How well do first-principles methods describe NaYbNiWO6 (P21)?

Volume. Calculations give 11.18 Å³/atom with r2SCAN+U. Measurements give 11.19 Å³/atom (300 K, diffraction).